{"compound": "alpha-silicon nitride", "system": "biaxial ε∥ = -0.5%, (112̄0) plane", "experiment": "unstrained Si3N4 (P31c): volume = 10.49 Å³/atom (diffraction)", "method": "MACE-MPA-0 (machine-learned potential)", "atomic volume [Å^3/atom]": 10.6}
{"compound": "CrMoN2", "space_group": "P-3m1", "system": "+2.4% biaxial strain in the (0001) plane", "method": "LDA", "remark": "doubtful", "atomic volume [Å^3/atom]": 9.0}
{"compound": "Pt10In2CS", "space_group": "Pmmm", "system": "at 3 GPa", "method": "PET-MAD-S 1.6 (machine-learned potential)", "remark": "doubtful: it relaxed to a cell whose proportions differ from the given one's by over 8%", "atomic volume [Å^3/atom]": 15.1}
{"compound": "orthorhombic W-Mo compound WMo", "space_group": "#67", "system": "biaxial ε∥ = -1%, (010) plane", "method": "EAM (force field)", "atomic volume [Å^3/atom]": 15.6}
{"compound": "rhombohedral Li₂NbSbO₆", "space_group": "#146", "system": "R3 ordered phase, 46% dissimilar pairs", "method": "SevenNet-0 (machine-learned potential)", "atomic volume [Å^3/atom]": 11.8}
{"compound": "monoclinic KNaH₂Te₂", "space_group": "#6", "system": "+1.2% uniaxial deformation along [010]", "method": "PBE", "atomic volume [Å^3/atom]": 29.3}
{"compound": "rhombohedral In₄TeSeS₂", "space_group": "#160", "method": "LDA", "atomic volume [Å^3/atom]": 27.9}
{"compound": "tetragonal In₂AsSb", "space_group": "#115", "method": "PET-OMAD-S+D3(BJ) (machine-learned potential)", "atomic volume [Å^3/atom]": 30.3}
{"compound": "tetragonal sodium tetrafluoroaurate", "space_group": "#140", "system": "biaxial ε∥ = +2%, (110) plane", "experiment": "unstrained NaAuF4 (I4/mcm): volume = 13.90 Å³/atom (diffraction)", "method": "PBEsol", "atomic volume [Å^3/atom]": 14.2}
{"compound": "NiCoIn", "space_group": "P63/mmc", "method": "PBE", "atomic volume [Å^3/atom]": 14.1}
{"compound": "α-tungsten(VI) oxide", "space_group": "#129", "system": "+2.25% uniaxial deformation along [001]", "experiment": "unstrained WO3 (P4/nmm): volume = 13.83 Å³/atom (diffraction)", "method": "PW91", "atomic volume [Å^3/atom]": 14.5}
{"compound": "rhombohedral copper scandium gallium oxide Cu₂Sc₃GaO₈", "space_group": "#166", "system": "biaxial ε∥ = +1.5%, (112̄0) plane", "method": "MACE-MPA-0 (machine-learned potential)", "atomic volume [Å^3/atom]": 12.0}
{"compound": "orthorhombic lithium silver hydride LiAgH₂", "space_group": "#31", "method": "PBEsol", "atomic volume [Å^3/atom]": 10.2}
{"compound": "monoclinic Pt₃NiGe₂Si₂", "space_group": "#6", "method": "MACE-MPA-0 (machine-learned potential)", "atomic volume [Å^3/atom]": 15.2}
{"compound": "cubic Mo-Ru-Al compound MoRu₂Al", "space_group": "#225", "method": "r²SCAN+rVV10", "atomic volume [Å^3/atom]": 14.0}
{"compound": "rhombohedral cobalt nickel silicide Co₃NiSi₈", "space_group": "#166", "system": "biaxial ε∥ = +3%, (0001) plane", "method": "MACE-MPA-0 (machine-learned potential)", "atomic volume [Å^3/atom]": 13.6}